Simulation summary

In the lab, Ta2C (P-3m1) shows a = 3.105, c = 4.944 Å (hcp) and a density of 15.1 g/cm³ (298 K). alpha-ditantalum carbide in P-3m1 was studied in DFT (PBEsol), where its unit-cell edge length a equals 3.095 Å, its c lattice constant equals 4.921 Å, its mass per unit volume equals 15.21 g/cm^3 and its average nearest-neighbor distance ⟨dNN⟩ equals 2.178 Å. Within revTPSS, AlPN2 in P-4m2 (lattice parameters set to AlBN2 values) is found to have a N(E) within ~0.2 eV of EF of 0.335 states/eV per atom. half-Heusler LiInGe in F-43m was studied in DFT (r2SCAN), where its volume per atom equals 21.0 A^3/atom. ZrIn3N4 in Pm-3m was studied in PET-OMAD-S (machine-learned potential), where its VRH shear modulus G equals 91.41 GPa, its E_VRH equals 233.3 GPa, its maximum zone-centre vibrational frequency of the computational cell equals 465.4 cm^-1, its mixing energy relative to ZrN and InN in the Fm-3m structure equals 114.7 meV/atom, its ν_VRH equals 0.276 and its isotropic aggregate VP equals 6.040 km s⁻¹. Nowotny–Juza LiMgAs was studied in MS2, where its volume per atom equals 19.5 A^3/atom. Experiment gives Pt (Fm-3m) a volume of 15.09 Å³/atom (diffraction). Within DFT (r2SCAN), platinum is found to have a volume per atom of 15.3 A^3/atom. ScAgO2 in P63/mmc was studied in AM05, where its calculated smallest direct gap equals 2.587 eV. SrPd in Cmcm was studied in DFT (LDA), where its volume per atom equals 25.1 A^3/atom. Experimentally, Li3Sb (Fm-3m) has a smallest direct gap of 3.1 eV (film, optical). hexagonal trilithium antimonide in P63/mmc was studied in RPBE, where its calculated smallest direct gap equals 1.764 eV. Within DFT (PBEsol), dilithium cyanamide in I4/mmm (biaxially strained by +1.5% in the (001) plane) is found to have an ε⊥ (normal to the (001) plane) of -0.959 %. Within PBEsol+D3(BJ), BeO in P42/mnm (+1.5% shear strain between [100] and [001]) is found to have a strain energy of 0.643 meV/atom and a stress in shear of 1.966 GPa. When unstrained Ge (Fd-3m) is measured, the transverse speed of sound is 3.26 km/s and the Debye temperature is 374 K. Within DFT (PBEsol), diamond-cubic Ge in Fd-3m (-0.75% biaxial strain in the (001) plane) is found to have a S-wave velocity of the polycrystalline material of 3.024 km s⁻¹ and a Debye characteristic temperature from elastic data of 352.4 K. Within DFT (PBEsol), CaCS3 in R-3c is found to have a bulk modulus B of 39 GPa. Within DFT (PBEsol), Pb3NBi in Pm-3m is found to have a mass per unit volume of 11.03 g/cm^3, an average nearest-neighbor distance ⟨dNN⟩ of 2.722 Å, a unit-cell edge length a of 5.028 Å and a ⟨dNN⟩ (Pb site, 2-fold coordination) of 2.514 Å. Within DFT (PBEsol), ordered CdSe0.75S0.25 in Cm is found to have a VRH shear modulus G of 15.18 GPa, an E_VRH of 41.64 GPa, a maximum zone-centre vibrational frequency of the computational cell of 259.7 cm^-1, a mixing energy relative to CdSe and CdS in the P63mc structure of 4.883 meV/atom, a ν_VRH of 0.372 and an isotropic aggregate VP of 3.691 km s⁻¹. Within DFT (LDA), LiGaGe in F-43m (lattice parameters set to LiAlGe values) is found to have a calculated Eg of 0.00 eV. Experiment gives unstrained AlP (cubic, F-43m) a band gap of 2.4 eV (298 K). zinc-blende AlP in F-43m (+1.5% biaxial strain in the (001) plane) was studied in HSE06@PBE, where its calculated Eg equals 2.13 eV. Within DFT (PBEsol), caesium calcium hydride in Pm-3m (remark: doubtful) is found to have a hole effective mass (harmonic mean over directions) of 0.784 m_e. Within DFT (r2SCAN), CaCu5 in P6/mmm is found to have a volume per atom of 14.7 A^3/atom. In experiments on ScAuGe (P63mc) at ambient pressure, the volume is 18.34 Å³/atom (diffraction). Within WC, ScAuGe in P63mc (P = 5 GPa) is found to have a volume per atom of 17.5 A^3/atom. Within DFT (r2SCAN), GaBAsSb in R3m (under biaxial strain of +2.4% in the (0001) plane, other dimensions fixed) is found to have an average nearest-neighbor distance ⟨dNN⟩ of 2.256 Å, a minimum distance from As to its nearest neighbors of 2.091 Å and a longest As bond length in the first coordination shell of 2.091 Å. ZrScN2 in P4/mmm (1/1 superlattice) was studied in DFT (r2SCAN), where its E_form equals -2.12 eV per atom. When LuVO4 (I41/amd) at ambient pressure is measured, the volume is 12.80 Å³/atom (298 K, diffraction). zircon lutetium vanadate (P = 6 GPa) was studied in DFT (PBEsol), where its volume per atom equals 12.2 A^3/atom. Measurements on GeS (amorphous) find a density of 3.31 g/cm³. germanium(II) sulfide in R3m was studied in DFT (PBEsol), where its mass per unit volume equals 4.527 g/cm^3, its average nearest-neighbor distance ⟨dNN⟩ equals 2.560 Å, its unit-cell edge length a equals 3.757 Å, its c lattice constant equals 9.422 Å and its ⟨dNN⟩ (S site, 6-fold coordination) equals 2.684 Å.